Calculated properties

We ran r2SCAN meta-GGA on the (100) surface of TiO2 (space group Pnnm) and found that its ionization potential is 7.98 eV. In experiments on TiO2 (phase not stated), the ionisation energy is 7.3 eV.
We ran r2SCAN meta-GGA on GeNiO3 (space group #148) and found that its shear modulus is 105 GPa and its Young's modulus is 271 GPa.
When Li3AsO4 (space group Pmn21) is calculated with r2SCAN+rVV10, the shear modulus is 41 GPa and the Young's modulus is 104 GPa.
We ran r2SCAN+rVV10 on Sr7Pb2Ta2N6 (space group C2) and found that its net magnetic moment is 0.00 μB per atom.
We ran r2SCAN meta-GGA on GeIn2MgN4 (space group #121) and found that its bulk modulus is 149 GPa.
When the (102) surface of Al4Sb3As (space group I-42m) is calculated with r2SCAN+rVV10, the surface energy is 0.79 J/m².
We ran r2SCAN+rVV10 on an In4Mg3(14-50) slab (space group #148) and found that its work function is 3.88 eV.
We ran HSE06 with spin-orbit coupling where it matters, averaged at 300 K, over all directions on zinc-blende AlAs (space group F-43m) and found that its mean hole mass in HSE06 is 0.56 mₑ.
When Mg5O15Ta4 (space group #1) is calculated with r2SCAN meta-GGA, the density is 6.76 g/cm³ and the cohesive energy is 6.52 eV/atom.
When Hf2N5RbZr2 (space group #194) is calculated with r2SCAN meta-GGA, the density is 8.56 g/cm³, the energy above competing phases is 15 meV/atom, the cohesive energy is 6.58 eV/atom and the states at Fermi level is 0.15 per eV per atom.
When Cd (space group #166) is calculated with r2SCAN+rVV10, the net magnetic moment is 0.00 μB per atom.
When CaF6O18Ta8 (space group #47) is calculated with r2SCAN meta-GGA, the net magnetic moment is 0.00 μB per atom.
When an AlGeTe(0001) slab (space group #166) is calculated with r2SCAN+rVV10, the ionization potential is 5.02 eV.
When CsBa2TcO6 (space group P21/c) is calculated with r2SCAN meta-GGA, the density is 5.77 g/cm³, the energy above competing phases is 47 meV/atom and the cohesive energy is 5.04 eV/atom.
When Ca4Ni3O12 (space group #2) is calculated with r2SCAN+U+rVV10, the net magnetic moment is 0.00 μB per atom.
When the (60-1) surface of Cu4Mg4NiO9 (space group C2/m) is calculated with r2SCAN meta-GGA, the surface energy is 0.82 J/m².
When double perovskite La2LiMoO6 is calculated with r2SCAN+U, the largest atomic moment is 0.51 μB, the magnetisation is 0.09 T and the lead of parallel spins over the best other order is 1 meV per magnetic atom.
When N6TaY5 (space group #15) is calculated with r2SCAN meta-GGA, the calculated band gap is 0.00 eV.
When CaO6Ta2 (space group #162) is calculated with r2SCAN meta-GGA, the density is 6.91 g/cm³, the energy above competing phases is 46 meV/atom and the cohesive energy is 7.14 eV/atom.
We ran r2SCANh on AgBiRaTe3 (space group #63) and found that its net magnetic moment is 0.00 μB per atom.
When Cu2Ta4O11 (space group C2221) is calculated with HSE06 hybrid DFT, the calculated band gap is 2.67 eV.
We ran r2SCAN meta-GGA on AlBCu2Te4 (space group #82) and found that its net magnetic moment is 0.00 μB per atom.
We ran r2SCANh on AsBMg15S15 (space group #160) and found that its formation energy is -1.49 eV per atom.
When LiBeVO4 (space group I-4) is calculated with PBE0, the formation energy is -2.55 eV per atom.
When the (100) surface of Zn3MoN4 (space group Pnma) is calculated with the study of adsorption in HSE06+D4 (starting from r2SCAN's structures), the adsorption energy of H by HSE06+D4 is 0.09 eV.
When Hf3MnSe7 (space group #12) is calculated with r2SCAN+rVV10, the volume is 24.2 Å³ per atom.
When CuS (space group #61) is calculated with r2SCAN+rVV10, the shear modulus is 29 GPa and the Young's modulus is 80 GPa.
We ran DFT (PBEsol) on the (11-20) surface of CuBe3AlO5 (space group P63mc) and found that its ionization potential is 4.64 eV.
We ran r2SCAN+rVV10 on Bi7RuO8(NO3)8 (space group P2) and found that its net magnetic moment is 0.00 μB per atom.
We ran DFT-LDA on Ru3Zn (space group #51) and found that its net magnetic moment is 0.00 μB per atom.
We ran r2SCAN+U on InWO4 (space group Cmmm) and found that its density is 8.29 g/cm³ and its energy above competing phases is -34 meV/atom.
We ran r2SCAN meta-GGA on zinc-blende CuI and found that its volume is 27.3 Å³ per atom. In experiments on it, the volume is 29.08 Å³/atom (diffraction).